DFT results

Task: estimate the r2SCAN-L result for B19 IrW.
Answer: density of states within about 0.4 eV of the Fermi energy 0.653 states/eV per atom

Task: estimate the TPSSh result for yttrium sulfide fluoride (YSF) in C2/m, no. 12.
Answer: theoretical VBM–CBM gap 3.74 eV

Task: estimate the PET-OMAD-S (machine-learned potential) result for ordered Mo₀.₅W₀.₅ in P4/nmm, no. 129 (SL with (m, n) = (4, 4)).
Answer: cell volume per atom 15.5 Å³ per atom

Task: estimate the MACE-MPA-0 (machine-learned potential) result for LaBrClI in Pm (1 + 1 superlattice).
Answer: Voigt–Reuss–Hill shear modulus 12.66 GPa, Hill-averaged Young's modulus 32.01 GPa, largest normal-mode wavenumber at the simulation cell's Brillouin-zone center 192.0 cm⁻¹, polycrystalline Poisson's ratio ν (Hill average) 0.264, longitudinal sound velocity vl (polycrystalline) 2.874 km/s and isotropic aggregate VS 1.628 km/s

Q: What does PBEsol give for cadmium metasilicate (CdSiO₃) in Pm3̄m, no. 221?
A: The heat of formation is -1.89 eV/atom.
In experiments on CdSiO3 (phase not stated), the formation enthalpy is -1189 kJ/mol (298 K).

Task: estimate the r2SCAN+rVV10 result for Mo₄TaTi in F4̄3m, no. 216 (remark: doubtful: it includes the strain energy of another functional's geometry).
Answer: heat of formation 0.01 eV/atom

Q: What does HSE06 give for Cd₂Cs₂LaS₆Sc in Amm2, no. 38 (SL with (m, n) = (2, 2))?
A: The theoretical VBM–CBM gap is 3.33 eV.

Task: estimate the LAK result for ScAuCd in P4/mmm.
Answer: density of states within about 0.4 eV of the Fermi energy 0.453 states/eV per atom

Q: What does r2SCAN give for CdHgSe₂Sn₂ in Pmma, no. 51 (SL with (m, n) = (2, 2))?
A: The 589 nm reflectivity is 51.91 %, the extinction coefficient k at 589 nm is 2.933, the n(193 nm) is 0.755 and the extinction coefficient k at 193 nm is 1.569.

Task: estimate the r2SCAN result for Ba2La2Cu2Se3S3 in Pm (1 + 1 superlattice).
Answer: heat of formation -1.90 eV/atom

Q: What does PBEsol+DMFT give for RuSi₂ in P4/mmm, no. 123?
A: The theoretical VBM–CBM gap is 0.00 eV.

Q: What does AM05 give for Au₄BiIn₄Sb in P3̄m1, no. 164 (SL with (m, n) = (1, 1))?
A: The density of states within about 0.4 eV of the Fermi energy is 0.414 states/eV per atom.

Q: What does SevenNet-0 (machine-learned potential) give for Cr3Au in Pm-3n?
A: The heat of formation is 0.29 eV/atom.

Task: estimate the LDA result for a nanosheet of At₂Pb (parallel-stacked bilayer with At directly above non-interfacial At).
Answer: valence band maximum below the vacuum level 6.03 eV

Q: What does PBEsol give for Sc6BC in P2/m (1 + 1 superlattice)?
A: The cell volume per atom is 19.8 Å³ per atom.

Task: estimate the HSE06 result for AgGaSSe in Pmm2, no. 25 (SL with (m, n) = (1, 1)).
Answer: theoretical VBM–CBM gap 1.09 eV
Experiment gives AgGaSSe (alloy, I-42d) a band gap of 2.33 eV (nanostructure, UV-vis absorption edge extrapolation).

Task: estimate the HSE06 result for MoTe2F in R-3m (remark: doubtful: it includes the strain energy of another functional's geometry).
Answer: heat of formation -0.33 eV/atom

Q: What does PBEsol give for N₄NbSc₂Ta in P3m1, no. 156 (SL with (m, n) = (3, 3))?
A: The density of states within about 0.4 eV of the Fermi energy is 0.104 states/eV per atom.

Q: What does r2SCAN give for AgAl₂BrS₃ in Cm, no. 8?
A: The electron effective mass m* is 0.28 m_0.

Q: What does HSE03 give for a sheet of InSb2Se (two layers, parallel, Sb over In) (remark: doubtful)?
A: The workfunction is 5.36 eV.

Q: What does PET-OMat-S (machine-learned potential) give for C₂In₂MnMo₃ in P3m1, no. 156?
A: The cell volume per atom is 14.2 Å³ per atom.

Task: estimate the PBEsol result for Lu in P63/mmc.
Answer: cell volume per atom 27.5 Å³ per atom
In the lab, it shows a volume of 29.69 Å³/atom (diffraction).

Q: What does HSE06 give for AuPdV in Pmmm, no. 47 (SL with (m, n) = (1, 1))?
A: The density of states within about 0.4 eV of the Fermi energy is 0.452 states/eV per atom.

Q: What does r2SCAN+rVV10 give for CoMo₂Rh in I4/mmm, no. 139?
A: The cell volume per atom is 13.5 Å³ per atom.